Simulation summary

compound, symmetry, case, measured, functional, remark, result
Hf4TiN4, "I4/m, no. 87", "(001)-oriented surface, 6.8 Å film", -, PBEsol, -, WF 2.91 eV
In2GaAlAs4, "P3m1, no. 156", "magnesium incorporated on the indium sublattice (site 1 of 2), 1 in 8", -, r2SCAN, -, substitutional energy -0.01 eV
Sn5Ge3Si4, "P1, no. 1", "neutral germanium monovacancy (next to 2 Si and 2 Sn), 24-atom cell, from the pure elements", -, LDA, doubtful, E_f 1.24 eV
CoC6N6H8O2, "C2/m, no. 12", "neutral nitrogen monovacancy (next to 1 C), 46-atom cell", -, PBEsol, -, total spin moment per cell 5 μ_B; maximum local spin moment 2.542 μ_B
wolframite InNbO4, -, "zinc incorporated on the niobium sublattice, 1 in 4", -, HSE06, -, calculated largest eigenvalue gap in the neighborhood of the Fermi level 2.421 eV; calculated gap between the highest occupied and lowest unoccupied levels 0.621 eV; total spin moment per cell 3 μ_B; maximum local spin moment 0.874 μ_B
CaLa4Ag5, P4/mmm, "(110) surface, 10.5 Å film", -, BEEF-vdW, doubtful: it includes the strain energy of another functional's geometry, surface energy per unit area 0.77 J m⁻²
NbRu3Co2Al4, P4mm, -, -, PBEsol, -, a 2.996 Å; unit-cell parameter c 14.54 Å; calculated density 7.909 g/cm3; average nearest-neighbor distance 2.550 Å; smallest interatomic separation 2.529 Å
FePt2Ni, "I-4m2, no. 119", "(100)-oriented surface, 3.7 Å film", -, HISS, doubtful: it includes the strain energy of another functional's geometry, surface energy per unit area 1.81 J m⁻²
Pb3Se2S, Cmcm, -, -, r2SCAN, -, calculated density 7.773 g/cm3; average nearest-neighbor distance 3.051 Å; a 12.68 Å; length of lattice vector b 7.313 Å; unit-cell parameter c 7.482 Å; average nearest-neighbor distance around S (CN = 6) 3.034 Å
HfNi4P2, "P42/mnm, no. 136", "(001)-oriented surface, 8.8 Å film", -, r2SCAN, -, WF 4.56 eV
SrZnSn2, "P21/m, no. 11", "(010)-oriented surface, 9.0 Å film", -, r2SCAN+SOC, -, WF 3.83 eV
InAl4Sb5, "I-4m2, no. 119", "(100)-oriented surface, 4.4 Å film", -, HSE06, -, average nearest-neighbor distance 2.632 Å; film thickness measured between the outermost atomic centers 3.021 Å; smallest interatomic separation 2.608 Å
LaYSbO2, "I4mm, no. 107", "neutral antimony monovacancy, 25-atom cell, from the pure elements", -, r2SCAN+SOC, doubtful: it includes the strain energy of another functional's geometry, E_f 1.13 eV
YIrPtSi2, "P4/nmm, no. 129", "(100)-oriented surface, 4.1 Å film", -, HSE06, -, WF 4.41 eV
SiS2, "P21/c, no. 14", -, "SiS2 (Ibam): formation enthalpy -250.6 kJ/mol, or -0.8658 eV/atom (298 K)", PBEsol+D3(BJ), doubtful: it includes the strain energy of another functional's geometry, formation energy per atom -0.77 eV/atom
FeNi5B6, "Amm2, no. 38", "aluminum incorporated on the boron sublattice (site 1 of 4), 1 in 18", -, HSE06, -, electronic DOS in a window of about ±0.4 eV centered on the Fermi energy 0.188 states/eV per atom; spin polarization P close to the Fermi level 4.92 %; total spin moment per cell 6.011 μ_B; maximum local spin moment 2.321 μ_B
TiRu4Al3, I4/mmm, -, -, r2SCAN, -, a 4.256 Å; unit-cell parameter c 11.97 Å
Ir3SeSTe4, "Cm, no. 8", -, -, HSE06, doubtful: it includes the strain energy of another functional's geometry, formation energy per atom -0.45 eV/atom
In4Al2AsSb5, C2, -, -, HSE06, -, calculated bandgap 0.82 eV
LaIrSbO6, P312, "neutral F interstitial, 27-atom cell, from the pure elements", -, HSE06, doubtful: it includes the strain energy of another functional's geometry, E_f -0.79 eV
Mg9LaRh3, "P-1, no. 2", -, -, MS-B86bl, -, electronic DOS in a window of about ±0.4 eV centered on the Fermi energy 0.638 states/eV per atom
Hf2Zr2Al3, "Cmmm, no. 65", "neutral hafnium monovacancy, 28-atom cell, from the pure elements", -, optB86b-vdW, doubtful: it includes the strain energy of another functional's geometry, E_f 2.39 eV
wadsleyite-type Zn2SiO4, -, "sulfur incorporated on the oxygen sublattice (site 1 of 4), 1 in 16", -, HSE06, -, a 5.723 Å; length of lattice vector b 11.82 Å; unit-cell parameter c 8.634 Å; mean dopant–neighbour distance over the 2 closest atoms 2.096 Å; per-atom volume change ΔV/V0 5.014 %
scheelite-type BaMoO4, "I41/a, no. 88", "lead incorporated on the molybdenum sublattice, 1 in 4", undoped BaMoO4 (I41/a): band gap 4.43 eV (Urbach fit of absorption edge), GW (G0W0@HSE06), doubtful, calculated largest eigenvalue gap in the neighborhood of the Fermi level 3.671 eV
Sc8Ru2Al, "Cm, no. 8", "tungsten incorporated on the scandium sublattice (5-fold site), 1 in 24", -, LDA, -, electronic DOS in a window of about ±0.4 eV centered on the Fermi energy 0.900 states/eV per atom
Cu4ZrSnS6, "Cm, no. 8", -, -, PET-MAD-S 1.6 (machine-learned potential), -, formation energy per atom -0.70 eV/atom
RhCo, C2/m, "(001) surface, 17.3 Å film", -, PBEsol, -, surface energy per unit area 2.74 J m⁻²
Ta8Al, "I4/mmm, no. 139", "neutral tantalum monovacancy (next to 1 Al and 13 Ta), 27-atom cell, Al-rich", -, HSE06, doubtful: it includes the strain energy of another functional's geometry, E_f 2.93 eV
Ga5P3As2, "Imm2, no. 44", "(100)-oriented surface, 3.9 Å film", -, HSE06, -, electron affinity (EA) 3.42 eV
Sc2CrF8, "C2/m, no. 12", -, -, PBEsol+DMFT, -, maximum PM-phase persistent d-shell moment 3.938 μ_B; largest instantaneous d-electron local moment 3.963 μ_B
Mg3Pb3P2TeO14, P321, "As substituting for P, 1 in 4", -, r2SCAN, -, a 8.450 Å; unit-cell parameter c 5.235 Å; mean dopant–neighbour distance over the 4 closest atoms 1.689 Å; per-atom volume change ΔV/V0 0.931 %
PtNi2Cu3Al6, "Fmm2, no. 42", "iron incorporated on the copper sublattice (next to 8 Al, 4 Cu and 2 Ni), 1 in 6", -, MS-B86bl, -, electronic DOS in a window of about ±0.4 eV centered on the Fermi energy 0.299 states/eV per atom; spin polarization P close to the Fermi level -7.61 %; total spin moment per cell 1.614 μ_B; maximum local spin moment 1.477 μ_B